Calculations on RbK2Ag3Sb2 (R-3m) with r2SCAN+rVV10 yield an average volume per atom of 30.8 Å3/atom. With DFT (r2SCAN), we obtain for Ba3Si2As4 (C2/c) an average volume per atom of 30.7 Å3/atom. In experiments on Ba3Si2As4 (C2/c), the volume is 30.00 Å³/atom (diffraction). Calculations on Mg3Rh3Bi (R-3m) with DFT (r2SCAN) yield an average volume per atom of 17.7 Å3/atom. Calculations on Hf2MnB2 (P4/mbm) with DFT (r2SCAN) yield an average volume per atom of 12.3 Å3/atom. With DFT (r2SCAN), we obtain for gamma′-Fe4N (Pm-3m) an average volume per atom of 10.9 Å3/atom. Measurements on Fe4N (P-43m) find a volume of 10.89 Å³/atom (diffraction). Calculations on ScV3O9 (C2/c) with r2SCAN+U yield an average volume per atom of 16.5 Å3/atom. Calculations on nickel (Ni) (Fm-3m) with DFT (r2SCAN) yield an average volume per atom of 10.5 Å3/atom. Measurements on Ni (Fm-3m) find a volume of 10.94 Å³/atom (diffraction). Calculations on ordered CuAlSe1.5S0.5 (C2) with r2SCANh yield an average volume per atom of 20.7 Å3/atom. With DFT (r2SCAN), we obtain for CaNbF6 (R-3m) an average volume per atom of 18.9 Å3/atom. Calculations on DyThNi4 (Pmmm) with DFT (r2SCAN) yield an average volume per atom of 17.5 Å3/atom. With DFT (r2SCAN), we obtain for Sc2Mo (P4/nmm) an average volume per atom of 21.4 Å3/atom. With r2SCAN+U, we obtain for CuMn2O6 (P-31m) an average volume per atom of 9.4 Å3/atom. Calculations on YSc2N3 (P-3m1) with r2SCAN+rVV10 yield an average volume per atom of 12.4 Å3/atom. With DFT (r2SCAN), we obtain for HoMn2Al2C (P4/mmm) an average volume per atom of 14.2 Å3/atom. With PBE0, we obtain for Sr2Ru3O8 (C2/m) an average volume per atom of 13.7 Å3/atom. Calculations on Fe13Zn3 (Amm2) with DFT (r2SCAN) yield an average volume per atom of 12.1 Å3/atom. With DFT (r2SCAN), we obtain for arsenopyrite-type RuSbTe (P21/c) an average volume per atom of 22.3 Å3/atom. With DFT (r2SCAN), we obtain for Y2RuGe2 (C2/m) an average volume per atom of 20.6 Å3/atom. Calculations on Ba2CuMn2F14 (C2/c) with r2SCAN+U yield an average volume per atom of 14.3 Å3/atom. With r2SCAN+rVV10, we obtain for PtIn5 (I4/mcm) (no spin) an average volume per atom of 22.7 Å3/atom. Calculations on CuSn2As3 (Cc) with DFT (r2SCAN) yield an average volume per atom of 25.6 Å3/atom. Calculations on Ba3MoN4 (Pbca) with B3LYP yield an average volume per atom of 22.6 Å3/atom. With DFT (r2SCAN), we obtain for dipotassium hexachlorotungstate (K2WCl6) (I4/mmm) an average volume per atom of 26.9 Å3/atom. Calculations on sulvanite-type copper niobium sulfide with DFT (r2SCAN) yield an average volume per atom of 20.6 Å3/atom. In the lab, it shows a volume of 20.80 Å³/atom (294 K, diffraction).